When In4P3As in R-3m is calculated with r²SCAN, the single-crystal elastic constant C33 is 122.8 GPa, the single-crystal elastic constant C44 is 45.24 GPa, the Poisson's ratio (Voigt–Reuss–Hill average) is 0.294, the longitudinal sound speed in the polycrystalline material is 4.649 km s⁻¹, the transverse wave speed c<sub>T</sub> in a polycrystalline solid is 2.509 km s⁻¹ and the θ<sub>D</sub> from elastic constants is 300.8 K. When intermetallic Ba<sub>2</sub>SrCaCu in P4/mmm, tetragonal is calculated with GGA-PBEsol, the single-crystal elastic constant C33 is 29.04 GPa, the single-crystal elastic constant C44 is 9.96 GPa, the direction-averaged Drude plasma frequency is 2.356 eV, the Drude ħω_p (ab-plane component) is 2.306 eV, the Drude plasma energy ħω_p along the c axis is 2.451 eV and the direction-averaged ρλ is 32.44 10⁻¹⁶ Ω m². We ran GGA-PBEsol on intermetallic Ti<sub>2</sub>AgAl<sub>3</sub> in P3m1, trigonal and found that its single-crystal elastic constant C33 is 232.8 GPa, its single-crystal elastic constant C44 is 35.70 GPa, its Poisson's ratio (Voigt–Reuss–Hill average) is 0.343, its longitudinal sound speed in the polycrystalline material is 5.668 km s⁻¹, its transverse wave speed c<sub>T</sub> in a polycrystalline solid is 2.773 km s⁻¹ and its θ<sub>D</sub> from elastic constants is 364.7 K. We ran GGA-PBEsol on MoRh6Al in P4/mmm and found that its single-crystal elastic constant C33 is 423.2 GPa, its single-crystal elastic constant C44 is 201.3 GPa, its Poisson's ratio (Voigt–Reuss–Hill average) is 0.271, its longitudinal sound speed in the polycrystalline material is 6.466 km s⁻¹, its transverse wave speed c<sub>T</sub> in a polycrystalline solid is 3.622 km s⁻¹ and its θ<sub>D</sub> from elastic constants is 502.3 K. We ran GGA-PBEsol on intermetallic SrPt<sub>2</sub>Au<sub>3</sub> in P6/mmm, hexagonal and found that its single-crystal elastic constant C33 is 256.4 GPa, its single-crystal elastic constant C44 is 57.81 GPa, its direction-averaged Drude plasma frequency is 4.906 eV, its Drude ħω_p (ab-plane component) is 4.599 eV, its Drude plasma energy ħω_p along the c axis is 5.468 eV and its direction-averaged ρλ is 13.70 10⁻¹⁶ Ω m². When intermetallic La<sub>4</sub>Ag<sub>3</sub>Zn in P4/mmm, tetragonal is calculated with GGA-PBEsol, the single-crystal elastic constant C33 is 61.73 GPa, the single-crystal elastic constant C44 is 26.00 GPa, the Poisson's ratio (Voigt–Reuss–Hill average) is 0.367, the longitudinal sound speed in the polycrystalline material is 3.216 km s⁻¹, the transverse wave speed c<sub>T</sub> in a polycrystalline solid is 1.476 km s⁻¹ and the θ<sub>D</sub> from elastic constants is 166.9 K. Measurements on MoBaO4 (I41/a) find a Debye temperature of 295 K (calorimetric, relaxation calorimetry at very low temperatures). We ran r²SCAN on scheelite-type MoBaO<sub>4</sub> and found that its single-crystal elastic constant C33 is 86.84 GPa, its single-crystal elastic constant C44 is 28.73 GPa, its Poisson's ratio (Voigt–Reuss–Hill average) is 0.322, its longitudinal sound speed in the polycrystalline material is 4.476 km s⁻¹, its transverse wave speed c<sub>T</sub> in a polycrystalline solid is 2.294 km s⁻¹ and its θ<sub>D</sub> from elastic constants is 299.0 K. We ran GGA-PBEsol on intermetallic MgZrZn in P4/nmm, tetragonal and found that its single-crystal elastic constant C33 is 87.78 GPa, its single-crystal elastic constant C44 is 55.61 GPa, its direction-averaged Drude plasma frequency is 4.355 eV, its Drude ħω_p (ab-plane component) is 4.908 eV, its Drude plasma energy ħω_p along the c axis is 2.952 eV and its direction-averaged ρλ is 14.25 10⁻¹⁶ Ω m². When titanium gallium boride (Ti<sub>2</sub>GaB<sub>6</sub>) in R-3m, rhombohedral is calculated with HSE, the single-crystal elastic constant C33 is 410.2 GPa, the single-crystal elastic constant C44 is 154.7 GPa, the Poisson's ratio (Voigt–Reuss–Hill average) is 0.192, the longitudinal sound speed in the polycrystalline material is 9.880 km s⁻¹, the transverse wave speed c<sub>T</sub> in a polycrystalline solid is 6.101 km s⁻¹ and the θ<sub>D</sub> from elastic constants is 977.1 K. When intermetallic Co<sub>2</sub>PtAl<sub>3</sub> in P4/mmm, tetragonal is calculated with HSE, the single-crystal elastic constant C33 is 306.4 GPa, the single-crystal elastic constant C44 is 116.6 GPa, the Poisson's ratio (Voigt–Reuss–Hill average) is 0.255, the longitudinal sound speed in the polycrystalline material is 6.368 km s⁻¹, the transverse wave speed c<sub>T</sub> in a polycrystalline solid is 3.654 km s⁻¹ and the θ<sub>D</sub> from elastic constants is 524.9 K. We ran HSE12s on intermetallic Pt<sub>3</sub>Ag<sub>2</sub>Cu in P-3m1, trigonal and found that its single-crystal elastic constant C33 is 268.0 GPa, its single-crystal elastic constant C44 is 37.81 GPa, its Poisson's ratio (Voigt–Reuss–Hill average) is 0.343, its longitudinal sound speed in the polycrystalline material is 4.086 km s⁻¹, its transverse wave speed c<sub>T</sub> in a polycrystalline solid is 1.998 km s⁻¹ and its θ<sub>D</sub> from elastic constants is 269.4 K. When intermetallic MgMo<sub>2</sub>Au<sub>3</sub> in P4/mmm, tetragonal is calculated with GGA-PBEsol, the single-crystal elastic constant C33 is 239.6 GPa, the single-crystal elastic constant C44 is 94.02 GPa, the direction-averaged Drude plasma frequency is 5.845 eV, the Drude ħω_p (ab-plane component) is 6.776 eV, the Drude plasma energy ħω_p along the c axis is 3.261 eV and the direction-averaged ρλ is 9.087 10⁻¹⁶ Ω m². When intermetallic Mg<sub>4</sub>RhCu in I422, tetragonal is calculated with HSE, the single-crystal elastic constant C33 is 119.4 GPa, the single-crystal elastic constant C44 is 37.11 GPa, the Poisson's ratio (Voigt–Reuss–Hill average) is 0.258, the longitudinal sound speed in the polycrystalline material is 5.276 km s⁻¹, the transverse wave speed c<sub>T</sub> in a polycrystalline solid is 3.012 km s⁻¹ and the θ<sub>D</sub> from elastic constants is 379.1 K. We ran GGA-PBEsol on intermetallic La<sub>2</sub>Rh<sub>3</sub>Pt in R-3m, rhombohedral and found that its single-crystal elastic constant C33 is 259.2 GPa, its single-crystal elastic constant C44 is 50.29 GPa, its direction-averaged Drude plasma frequency is 3.523 eV, its Drude ħω_p (ab-plane component) is 3.518 eV, its Drude plasma energy ħω_p along the c axis is 3.533 eV and its direction-averaged ρλ is 15.42 10⁻¹⁶ Ω m². We ran LDA on zirconium tin oxide (ZrSn<sub>2</sub>O<sub>6</sub>) in P-31m, trigonal and found that its single-crystal elastic constant C33 is 237.2 GPa, its single-crystal elastic constant C44 is 136.0 GPa, its Poisson's ratio (Voigt–Reuss–Hill average) is 0.290, its longitudinal sound speed in the polycrystalline material is 7.171 km s⁻¹, its transverse wave speed c<sub>T</sub> in a polycrystalline solid is 3.898 km s⁻¹ and its θ<sub>D</sub> from elastic constants is 568.9 K. We ran GGA-PBEsol on hafnium cobalt boride (HfCo<sub>2</sub>B<sub>2</sub>) in I4/mmm, tetragonal and found that its single-crystal elastic constant C33 is 439.1 GPa, its single-crystal elastic constant C44 is 204.1 GPa, its direction-averaged Drude plasma frequency is 5.730 eV, its Drude ħω_p (ab-plane component) is 4.712 eV, its Drude plasma energy ħω_p along the c axis is 7.355 eV and its direction-averaged ρλ is 9.301 10⁻¹⁶ Ω m². We ran GGA-PBEsol on TaNbN2 in P-62m and found that its single-crystal elastic constant C33 is 836.6 GPa, its single-crystal elastic constant C44 is 245.1 GPa, its Poisson's ratio (Voigt–Reuss–Hill average) is 0.218, its longitudinal sound speed in the polycrystalline material is 7.580 km s⁻¹, its transverse wave speed c<sub>T</sub> in a polycrystalline solid is 4.554 km s⁻¹ and its θ<sub>D</sub> from elastic constants is 681.7 K. We ran HSE on intermetallic YTi<sub>2</sub>Ru<sub>3</sub> in P4/mmm, tetragonal and found that its single-crystal elastic constant C33 is 357.0 GPa, its single-crystal elastic constant C44 is 73.21 GPa, its Poisson's ratio (Voigt–Reuss–Hill average) is 0.287, its longitudinal sound speed in the polycrystalline material is 6.095 km s⁻¹, its transverse wave speed c<sub>T</sub> in a polycrystalline solid is 3.332 km s⁻¹ and its θ<sub>D</sub> from elastic constants is 440.6 K. We ran r²SCAN on Nb2Ni3Co in R-3m and found that its single-crystal elastic constant C33 is 399.2 GPa, its single-crystal elastic constant C44 is 109.3 GPa, its Poisson's ratio (Voigt–Reuss–Hill average) is 0.309, its longitudinal sound speed in the polycrystalline material is 6.366 km s⁻¹, its transverse wave speed c<sub>T</sub> in a polycrystalline solid is 3.344 km s⁻¹ and its θ<sub>D</sub> from elastic constants is 478.1 K. When intermetallic LaGa<sub>6</sub>Zn in P4/mmm, tetragonal is calculated with GGA-PBEsol, the single-crystal elastic constant C33 is 150.8 GPa, the single-crystal elastic constant C44 is 55.70 GPa and the Poisson's ratio (Voigt–Reuss–Hill average) is 0.305. When Mg2PtAg in P4/mmm is calculated with GGA-PBEsol, the single-crystal elastic constant C33 is 110.6 GPa, the single-crystal elastic constant C44 is 65.82 GPa, the direction-averaged Drude plasma frequency is 6.985 eV, the Drude ħω_p (ab-plane component) is 7.445 eV, the Drude plasma energy ħω_p along the c axis is 5.959 eV and the direction-averaged ρλ is 9.707 10⁻¹⁶ Ω m². We ran GGA-PBEsol on PbGeSi3 in R3m and found that its single-crystal elastic constant C33 is 119.0 GPa, its single-crystal elastic constant C44 is 32.08 GPa, its Poisson's ratio (Voigt–Reuss–Hill average) is 0.280, its longitudinal sound speed in the polycrystalline material is 4.610 km s⁻¹, its transverse wave speed c<sub>T</sub> in a polycrystalline solid is 2.547 km s⁻¹ and its θ<sub>D</sub> from elastic constants is 293.1 K. We ran GGA-PBEsol on magnesium yttrium bismuth oxide (Mg<sub>2</sub>YBiO<sub>6</sub>) in R3, rhombohedral and found that its single-crystal elastic constant C33 is 182.5 GPa, its single-crystal elastic constant C44 is 73.38 GPa, its Poisson's ratio (Voigt–Reuss–Hill average) is 0.269, its longitudinal sound speed in the polycrystalline material is 6.020 km s⁻¹, its transverse wave speed c<sub>T</sub> in a polycrystalline solid is 3.383 km s⁻¹ and its θ<sub>D</sub> from elastic constants is 487.1 K. We ran HSE on TaMoVCrC2 in P4mm and found that its single-crystal elastic constant C33 is 547.4 GPa, its single-crystal elastic constant C44 is 158.8 GPa, its Poisson's ratio (Voigt–Reuss–Hill average) is 0.240, its longitudinal sound speed in the polycrystalline material is 7.386 km s⁻¹, its transverse wave speed c<sub>T</sub> in a polycrystalline solid is 4.321 km s⁻¹ and its θ<sub>D</sub> from elastic constants is 636.5 K.